formula  symmetry  system  theory  remark  result  experiment
NbRe5Te8 (niobium rhenium telluride)  P1  temperature: 300  Boltzmann equation in r2SCAN+rVV10  -  Tr(κ_L)/3 at 300 K from DFT (r2SCAN) and the Boltzmann transport equation 6.07 W/(m·K); smallest eigenvalue of the κ_L tensor at 300 K (r2SCAN-BTE) 5.66 W/(m·K); κ_L anisotropy (max/min) at 300 K from the r²SCAN phonon BTE 1.13; r2SCAN Boltzmann-equation mean phonon linewidth relative to frequency at 300 K 0.57 %; wave-like tunneling fraction of the lattice thermal conductivity at 300 K from the Boltzmann transport equation with r2SCAN 0.73 %  -
zircon-type YVO4  -  temperature: 300  Boltzmann equation in r2SCAN  -  Tr(κ_L)/3 at 300 K from DFT (r2SCAN) and the Boltzmann transport equation 8.95 W/(m·K); smallest eigenvalue of the κ_L tensor at 300 K (r2SCAN-BTE) 7.94 W/(m·K); κ_L anisotropy (max/min) at 300 K from the r²SCAN phonon BTE 1.38; r2SCAN Boltzmann-equation mean phonon linewidth relative to frequency at 300 K 1.91 %; wave-like tunneling fraction of the lattice thermal conductivity at 300 K from the Boltzmann transport equation with r2SCAN 5.12 %  thermal conductivity = 12.1 W/(m K) (along c, 295 K, quasi-one-dimensional flash method)
LuAuO2 (lutetium gold oxide)  R-3m  temperature: 300  Boltzmann equation in r2SCAN  -  Tr(κ_L)/3 at 300 K from DFT (r2SCAN) and the Boltzmann transport equation 7.10 W/(m·K); minimum over directions of the r2SCAN lattice thermal conductivity (LTC) at 300 K 5.50 W/(m·K); κ_L anisotropy (max/min) at 300 K from the r²SCAN phonon BTE 1.42; r2SCAN Boltzmann-equation mean phonon linewidth relative to frequency at 300 K 4.01 %; wave-like tunneling fraction of the lattice thermal conductivity at 300 K from the Boltzmann transport equation with r2SCAN 1.71 %  -
Ag2MgSnS4  I-4  temperature: 300  Boltzmann equation in r2SCAN+rVV10  -  Tr(κ_L)/3 at 300 K from DFT (r2SCAN) and the Boltzmann transport equation 0.60 W/(m·K); smallest eigenvalue of the κ_L tensor at 300 K (r2SCAN-BTE) 0.55 W/(m·K); κ_L anisotropy (max/min) at 300 K from the r²SCAN phonon BTE 1.12; r2SCAN+vdW average phonon linewidth-to-frequency ratio at 300 K 5.1 %; wave-like tunneling fraction of the lattice thermal conductivity at 300 K from the Boltzmann transport equation with r2SCAN 21.79 %  -
Ga2SbP  I-42d  temperature: 300  Boltzmann equation in r2SCAN+rVV10  -  Tr(κ_L)/3 at 300 K from DFT (r2SCAN) and the Boltzmann transport equation 27.93 W/(m·K); smallest eigenvalue of the κ_L tensor at 300 K (r2SCAN-BTE) 25.35 W/(m·K); κ_L anisotropy (max/min) at 300 K from the r²SCAN phonon BTE 1.15; r2SCAN Boltzmann-equation mean phonon linewidth relative to frequency at 300 K 0.45 %; wave-like tunneling fraction of the lattice thermal conductivity at 300 K from the Boltzmann transport equation with r2SCAN 0.48 %  -
Ra3GaN3 (radium gallium nitride)  Pnma  temperature: 300  Boltzmann equation in r2SCAN  -  Tr(κ_L)/3 at 300 K from DFT (r2SCAN) and the Boltzmann transport equation 0.86 W/(m·K); smallest eigenvalue of the κ_L tensor at 300 K (r2SCAN-BTE) 0.59 W/(m·K); κ_L anisotropy (max/min) at 300 K from the r²SCAN phonon BTE 1.98; r2SCAN Boltzmann-equation mean phonon linewidth relative to frequency at 300 K 6.06 %; wave-like tunneling fraction of the lattice thermal conductivity at 300 K from the Boltzmann transport equation with r2SCAN 27.86 %  -
Ba4PdAs2 (barium palladium arsenide)  I-42d  temperature: 300  Boltzmann equation in r2SCAN+rVV10  -  Tr(κ_L)/3 at 300 K from DFT (r2SCAN) and the Boltzmann transport equation 0.97 W/(m·K); smallest eigenvalue of the κ_L tensor at 300 K (r2SCAN-BTE) 0.91 W/(m·K); κ_L anisotropy (max/min) at 300 K from the r²SCAN phonon BTE 1.21; r2SCAN Boltzmann-equation mean phonon linewidth relative to frequency at 300 K 2.49 %; wave-like tunneling fraction of the lattice thermal conductivity at 300 K from the Boltzmann transport equation with r2SCAN 16.83 %  -
BaCaSi (barium calcium silicide)  F-43m  temperature: 300  Boltzmann equation in r2SCAN+rVV10  -  Tr(κ_L)/3 at 300 K from DFT (r2SCAN) and the Boltzmann transport equation 3.78 W/(m·K); smallest eigenvalue of the κ_L tensor at 300 K (r2SCAN-BTE) 3.78 W/(m·K); κ_L anisotropy (max/min) at 300 K from the r²SCAN phonon BTE 1.00; r2SCAN+vdW average phonon linewidth-to-frequency ratio at 300 K 4.7 %; wave-like tunneling fraction of the lattice thermal conductivity at 300 K from the Boltzmann transport equation with r2SCAN 3.23 %  -
LiMoO2 (lithium molybdenum oxide)  P-1  temperature: 300  Boltzmann equation in r2SCAN  -  Tr(κ_L)/3 at 300 K from DFT (r2SCAN) and the Boltzmann transport equation 5.38 W/(m·K); smallest eigenvalue of the κ_L tensor at 300 K (r2SCAN-BTE) 3.06 W/(m·K); κ_L anisotropy (max/min) at 300 K from the r²SCAN phonon BTE 2.31; r2SCAN Boltzmann-equation mean phonon linewidth relative to frequency at 300 K 4.57 %; wave-like tunneling fraction of the lattice thermal conductivity at 300 K from the Boltzmann transport equation with r2SCAN 11.21 %  -
zircon-type ZrSiO4  -  temperature: 300  Boltzmann equation in r2SCAN  -  Tr(κ_L)/3 at 300 K from DFT (r2SCAN) and the Boltzmann transport equation 21.54 W/(m·K); smallest eigenvalue of the κ_L tensor at 300 K (r2SCAN-BTE) 20.22 W/(m·K); κ_L anisotropy (max/min) at 300 K from the r²SCAN phonon BTE 1.20; r2SCAN Boltzmann-equation mean phonon linewidth relative to frequency at 300 K 0.89 %; wave-like tunneling fraction of the lattice thermal conductivity at 300 K from the Boltzmann transport equation with r2SCAN 1.67 %  thermal conductivity = 5.02 W/(m K) (zircon, ceramic, 298 K)
Sc2Pt2BiSb  P-4m2  temperature: 300, grain: 50  Boltzmann equation in r2SCAN  -  Tr(κ_L)/3 at 300 K from DFT (r2SCAN) and the Boltzmann transport equation 10.18 W/(m·K); smallest eigenvalue of the κ_L tensor at 300 K (r2SCAN-BTE) 9.57 W/(m·K); κ_L anisotropy (max/min) at 300 K from the r²SCAN phonon BTE 1.10; r2SCAN Boltzmann-equation mean phonon linewidth relative to frequency at 300 K 0.57 %; wave-like tunneling fraction of the lattice thermal conductivity at 300 K from the Boltzmann transport equation with r2SCAN 0.46 %; direction-averaged κ_L (r2SCAN, 300 K, 50 nm grains) 4 W/(m·K)  -
NaTl6In7S14 (sodium thallium indium sulfide)  R-3  temperature: 300  Boltzmann equation in r2SCAN  -  Tr(κ_L)/3 at 300 K from DFT (r2SCAN) and the Boltzmann transport equation 0.86 W/(m·K); smallest eigenvalue of the κ_L tensor at 300 K (r2SCAN-BTE) 0.69 W/(m·K); κ_L anisotropy (max/min) at 300 K from the r²SCAN phonon BTE 1.37; r2SCAN Boltzmann-equation mean phonon linewidth relative to frequency at 300 K 7.22 %  -
PbSnS2 (lead tin sulfide)  P21/m  temperature: 300  Boltzmann equation in r2SCAN+rVV10  -  Tr(κ_L)/3 at 300 K from DFT (r2SCAN) and the Boltzmann transport equation 1.76 W/(m·K); smallest eigenvalue of the κ_L tensor at 300 K (r2SCAN-BTE) 0.88 W/(m·K); κ_L anisotropy (max/min) at 300 K from the r²SCAN phonon BTE 3.02; r2SCAN Boltzmann-equation mean phonon linewidth relative to frequency at 300 K 3.46 %; wave-like tunneling fraction of the lattice thermal conductivity at 300 K from the Boltzmann transport equation with r2SCAN 8.08 %  PbSnS2 (alloy, Pnma): thermal conductivity = 0.4 W/(m K) (95% dense, 295 K, laser flash)
Tl3AsSe3  P213  temperature: 300  Boltzmann equation in r2SCAN+rVV10  -  Tr(κ_L)/3 at 300 K from DFT (r2SCAN) and the Boltzmann transport equation 0.30 W/(m·K); smallest eigenvalue of the κ_L tensor at 300 K (r2SCAN-BTE) 0.30 W/(m·K); κ_L anisotropy (max/min) at 300 K from the r²SCAN phonon BTE 1.00; r2SCAN+vdW average phonon linewidth-to-frequency ratio at 300 K 6.9 %; coherence fraction κ_C/(κ_P + κ_C) at 300 K in vdW-corrected r2SCAN 49 %  Tl3AsSe3 (hexagonal, R3m): thermal conductivity = 0.35 W/(m K) (single crystal, 300 K)
Be10O7N2  R3m  temperature: 300, grain: 20  Boltzmann equation in r2SCAN  -  Tr(κ_L)/3 at 300 K from DFT (r2SCAN) and the Boltzmann transport equation 118.61 W/(m·K); smallest eigenvalue of the κ_L tensor at 300 K (r2SCAN-BTE) 62.09 W/(m·K); κ_L anisotropy (max/min) at 300 K from the r²SCAN phonon BTE 2.37; r2SCAN Boltzmann-equation mean phonon linewidth relative to frequency at 300 K 0.32 %; wave-like tunneling fraction of the lattice thermal conductivity at 300 K from the Boltzmann transport equation with r2SCAN 0.89 %; direction-averaged κ_L (r2SCAN, 300 K, 20 nm grains) 31.5 W/(m·K)  -
HgS (mercury sulfide)  C2/c  temperature: 300  Boltzmann equation in r2SCAN+rVV10  -  Tr(κ_L)/3 at 300 K from DFT (r2SCAN) and the Boltzmann transport equation 1.44 W/(m·K); smallest eigenvalue of the κ_L tensor at 300 K (r2SCAN-BTE) 0.72 W/(m·K); κ_L anisotropy (max/min) at 300 K from the r²SCAN phonon BTE 3.69; r2SCAN Boltzmann-equation mean phonon linewidth relative to frequency at 300 K 5.76 %; wave-like tunneling fraction of the lattice thermal conductivity at 300 K from the Boltzmann transport equation with r2SCAN 6.88 %  -
Be3TeSe2  Cc  temperature: 300, grain: 20  Boltzmann equation in r2SCAN+rVV10  -  Tr(κ_L)/3 at 300 K from DFT (r2SCAN) and the Boltzmann transport equation 41.88 W/(m·K); smallest eigenvalue of the κ_L tensor at 300 K (r2SCAN-BTE) 38.77 W/(m·K); κ_L anisotropy (max/min) at 300 K from the r²SCAN phonon BTE 1.15; r2SCAN Boltzmann-equation mean phonon linewidth relative to frequency at 300 K 0.24 %; wave-like tunneling fraction of the lattice thermal conductivity at 300 K from the Boltzmann transport equation with r2SCAN 0.35 %; average κ_lat (r2SCAN+vdW, 300 K, grain size 20 nm) 6.1 W/(m·K)  -
BiTa3S6 (bismuth tantalum sulfide)  R-3c  temperature: 300  Boltzmann equation in r2SCAN  without scattering by electrons  Tr(κ_L)/3 at 300 K from DFT (r2SCAN) and the Boltzmann transport equation 8.12 W/(m·K); minimum over directions of the r2SCAN lattice thermal conductivity (LTC) at 300 K 2.55 W/(m·K); lattice thermal conductivity anisotropy κ_max/κ_min at 300 K (r2SCAN) 4.3  -
Ba4SnP4 (barium tin phosphide)  P-43n  temperature: 300  Boltzmann equation in r2SCAN+rVV10  -  Tr(κ_L)/3 at 300 K from DFT (r2SCAN) and the Boltzmann transport equation 1.55 W/(m·K); smallest eigenvalue of the κ_L tensor at 300 K (r2SCAN-BTE) 1.55 W/(m·K); κ_L anisotropy (max/min) at 300 K from the r²SCAN phonon BTE 1.00; r2SCAN+vdW average phonon linewidth-to-frequency ratio at 300 K 3.2 %  -
CdSbP  P4122  temperature: 300  Boltzmann equation in r2SCAN  -  Tr(κ_L)/3 at 300 K from DFT (r2SCAN) and the Boltzmann transport equation 2.25 W/(m·K); smallest eigenvalue of the κ_L tensor at 300 K (r2SCAN-BTE) 1.72 W/(m·K); κ_L anisotropy (max/min) at 300 K from the r²SCAN phonon BTE 1.92; r2SCAN Boltzmann-equation mean phonon linewidth relative to frequency at 300 K 2.87 %; wave-like tunneling fraction of the lattice thermal conductivity at 300 K from the Boltzmann transport equation with r2SCAN 4.97 %  -
Pb2MoO4 (lead molybdenum oxide)  P-4  temperature: 300  Boltzmann equation in r2SCAN  -  Tr(κ_L)/3 at 300 K from DFT (r2SCAN) and the Boltzmann transport equation 1.49 W/(m·K); smallest eigenvalue of the κ_L tensor at 300 K (r2SCAN-BTE) 1.24 W/(m·K); κ_L anisotropy (max/min) at 300 K from the r²SCAN phonon BTE 1.60; r2SCAN Boltzmann-equation mean phonon linewidth relative to frequency at 300 K 2.18 %; wave-like tunneling fraction of the lattice thermal conductivity at 300 K from the Boltzmann transport equation with r2SCAN 15.83 %  -
GeSiAs2  P3m1  temperature: 300  Boltzmann equation in r2SCAN+D4  -  Tr(κ_L)/3 at 300 K from DFT (r2SCAN) and the Boltzmann transport equation 40.05 W/(m·K); κ_lat along the lowest-conductivity axis (T = 300 K, r2SCAN+rVV10) 2.73 W/(m·K); κ_L anisotropy (max/min) at 300 K from the r²SCAN phonon BTE 21.47; r2SCAN+vdW average phonon linewidth-to-frequency ratio at 300 K 0.3 %; wave-like tunneling fraction of the lattice thermal conductivity at 300 K from the Boltzmann transport equation with r2SCAN 0.13 %  -
Si3(BO3)4  I-43d  temperature: 300  Boltzmann equation in r2SCAN  -  Tr(κ_L)/3 at 300 K from DFT (r2SCAN) and the Boltzmann transport equation 1.34 W/(m·K); minimum over directions of the r2SCAN lattice thermal conductivity (LTC) at 300 K 1.30 W/(m·K); κ_L anisotropy (max/min) at 300 K from the r²SCAN phonon BTE 1.00; r2SCAN Boltzmann-equation mean phonon linewidth relative to frequency at 300 K 5.03 %; wave-like tunneling fraction of the lattice thermal conductivity at 300 K from the Boltzmann transport equation with r2SCAN 42.68 %  -
BeSi2CN2  I-4m2  temperature: 300, grain: 20  Boltzmann equation in r2SCAN  -  Tr(κ_L)/3 at 300 K from DFT (r2SCAN) and the Boltzmann transport equation 225.69 W/(m·K); smallest eigenvalue of the κ_L tensor at 300 K (r2SCAN-BTE) 118.12 W/(m·K); κ_L anisotropy (max/min) at 300 K from the r²SCAN phonon BTE 2.37; r2SCAN Boltzmann-equation mean phonon linewidth relative to frequency at 300 K 0.15 %; wave-like tunneling fraction of the lattice thermal conductivity at 300 K from the Boltzmann transport equation with r2SCAN 0.04 %; direction-averaged κ_L (r2SCAN, 300 K, 20 nm grains) 31.1 W/(m·K)  -
2H-MoS2  P63/mmc  temperature: 300  Boltzmann equation in r2SCAN+D4  -  Tr(κ_L)/3 at 300 K from DFT (r2SCAN) and the Boltzmann transport equation 67.45 W/(m·K); κ_lat along the lowest-conductivity axis (T = 300 K, r2SCAN+rVV10) 1.89 W/(m·K); κ_L anisotropy (max/min) at 300 K from the r²SCAN phonon BTE 52.93; r2SCAN+vdW average phonon linewidth-to-frequency ratio at 300 K 0.2 %; wave-like tunneling fraction of the lattice thermal conductivity at 300 K from the Boltzmann transport equation with r2SCAN 0.03 %  thermal conductivity = 52 W/(m K) (298 K, few-layer)
Pt2TiO6 (platinum titanium oxide)  Pbcn  temperature: 300, grain: 50  Boltzmann equation in r2SCAN  -  Tr(κ_L)/3 at 300 K from DFT (r2SCAN) and the Boltzmann transport equation 25.20 W/(m·K); smallest eigenvalue of the κ_L tensor at 300 K (r2SCAN-BTE) 18.96 W/(m·K); κ_L anisotropy (max/min) at 300 K from the r²SCAN phonon BTE 1.58; r2SCAN Boltzmann-equation mean phonon linewidth relative to frequency at 300 K 0.69 %; wave-like tunneling fraction of the lattice thermal conductivity at 300 K from the Boltzmann transport equation with r2SCAN 2.01 %; direction-averaged κ_L (r2SCAN, 300 K, 50 nm grains) 8.3 W/(m·K)  -
CdZn2Sb3  P21/c  temperature: 300  Boltzmann equation in r2SCAN  -  Tr(κ_L)/3 at 300 K from DFT (r2SCAN) and the Boltzmann transport equation 1.60 W/(m·K); smallest eigenvalue of the κ_L tensor at 300 K (r2SCAN-BTE) 1.27 W/(m·K); κ_L anisotropy (max/min) at 300 K from the r²SCAN phonon BTE 1.50; r2SCAN Boltzmann-equation mean phonon linewidth relative to frequency at 300 K 4.76 %; wave-like tunneling fraction of the lattice thermal conductivity at 300 K from the Boltzmann transport equation with r2SCAN 10.33 %  -
AlTa3O6 (aluminum tantalum oxide)  P6322  temperature: 300  Boltzmann equation in r2SCAN  -  Tr(κ_L)/3 at 300 K from DFT (r2SCAN) and the Boltzmann transport equation 27.10 W/(m·K); smallest eigenvalue of the κ_L tensor at 300 K (r2SCAN-BTE) 12.01 W/(m·K); κ_L anisotropy (max/min) at 300 K from the r²SCAN phonon BTE 2.88; r2SCAN Boltzmann-equation mean phonon linewidth relative to frequency at 300 K 0.74 %; wave-like tunneling fraction of the lattice thermal conductivity at 300 K from the Boltzmann transport equation with r2SCAN 1.10 %  -
HgCd3Sb3As2P3  P1  -  Boltzmann equation in r2SCAN  -  Tr(κ_L)/3 at 300 K from DFT (r2SCAN) and the Boltzmann transport equation 1.04 W/(m·K); smallest eigenvalue of the κ_L tensor at 300 K (r2SCAN-BTE) 0.79 W/(m·K); κ_L anisotropy (max/min) at 300 K from the r²SCAN phonon BTE 1.71; r2SCAN Boltzmann-equation mean phonon linewidth relative to frequency at 300 K 2.49 %; wave-like tunneling fraction of the lattice thermal conductivity at 300 K from the Boltzmann transport equation with r2SCAN 9.61 %  -
Ba2AlTaO6 (barium aluminum tantalum oxide)  Fm-3m  temperature: 300  Boltzmann equation in r2SCAN  -  Tr(κ_L)/3 at 300 K from DFT (r2SCAN) and the Boltzmann transport equation 8.93 W/(m·K); minimum over directions of the r2SCAN lattice thermal conductivity (LTC) at 300 K 8.90 W/(m·K); κ_L anisotropy (max/min) at 300 K from the r²SCAN phonon BTE 1.00; r2SCAN Boltzmann-equation mean phonon linewidth relative to frequency at 300 K 1.72 %; wave-like tunneling fraction of the lattice thermal conductivity at 300 K from the Boltzmann transport equation with r2SCAN 4.17 %  -
NaF (sodium fluoride)  P63/mmc  temperature: 300  Boltzmann equation in r2SCAN  -  Tr(κ_L)/3 at 300 K from DFT (r2SCAN) and the Boltzmann transport equation 8.81 W/(m·K); smallest eigenvalue of the κ_L tensor at 300 K (r2SCAN-BTE) 8.19 W/(m·K); κ_L anisotropy (max/min) at 300 K from the r²SCAN phonon BTE 1.11; r2SCAN Boltzmann-equation mean phonon linewidth relative to frequency at 300 K 3.09 %; wave-like tunneling fraction of the lattice thermal conductivity at 300 K from the Boltzmann transport equation with r2SCAN 3.99 %  NaF (cubic, Fm-3m): thermal conductivity = 22 W/(m K) (single crystal, 250 K)
KNa3InGa3BiSb15  Pm  temperature: 300  Boltzmann equation in r2SCAN+rVV10  -  Tr(κ_L)/3 at 300 K from DFT (r2SCAN) and the Boltzmann transport equation 0.53 W/(m·K); smallest eigenvalue of the κ_L tensor at 300 K (r2SCAN-BTE) 0.26 W/(m·K); κ_L anisotropy (max/min) at 300 K from the r²SCAN phonon BTE 3.83; r2SCAN Boltzmann-equation mean phonon linewidth relative to frequency at 300 K 4.97 %; wave-like tunneling fraction of the lattice thermal conductivity at 300 K from the Boltzmann transport equation with r2SCAN 23.54 %  -